According to DFT-r2SCAN, a (101̄0)-oriented film of YPt₂Sn intermetallic (about 12 Å thick) has a density of electronic states g(E) within roughly 0.2 eV on either side of the Fermi level of 0.450 states/eV per atom.
According to rev-vdW-DF2, hexagonal Ti₂Pd₂InGa intermetallic (P6̄m2, hexagonal) has a density of electronic states g(E) within roughly 0.4 eV on either side of the Fermi level of 0.732 states/eV per atom.
According to DFT-HSE06, the (100) surface of Y2NBi (P4/nmm) (9.0 Å film) has an E_vac − E_CBM of 2.7 eV.
According to SCAN+rVV10, a (010)-oriented surface of monoclinic Sr₂SiO₄ (distrontium silicate) (P2₁/m, monoclinic) (14.2 Å film) (remark: doubtful: it includes the strain energy of another functional's geometry) has a surface energy per unit area of 0.9 J/m2.
At the DFT-HSE06 level, tetragonal platinum germanide Pt₈Ge(110) (I4/mmm, tetragonal) (11.7 Å film) (remark: doubtful: it includes the strain energy of another functional's geometry) shows a surface energy per unit area of 2.0 J/m2.
At the WC level, tetragonal CoMg₃In intermetallic (P4/mmm, tetragonal) (remark: doubtful: it includes the strain energy of another functional's geometry) shows a mixing enthalpy with respect to Pm3̄m CoIn₄ and Pm3̄m CoMg₄ of -67.12 meV atom⁻¹.
At the DFT-r2SCAN level, Ni substituting for Hf in Hf2Si (I4/mcm) (25% Ni) shows a density of electronic states g(E) within roughly 0.4 eV on either side of the Fermi level of 0.667 states/eV per atom.
According to DSH, Ir replacing P in orthorhombic Ag₃PS₄ (silver orthothiophosphate) (Pmn2₁, orthorhombic) (1 in 4) has a computed max. energy gap near EF of 1.810 eV and a computed electronic gap between occupied and empty levels of 1.810 eV. Experiment gives undoped Ag3PS4 (Pmn21) a band gap of 2.43 eV (powder, diffuse reflectance).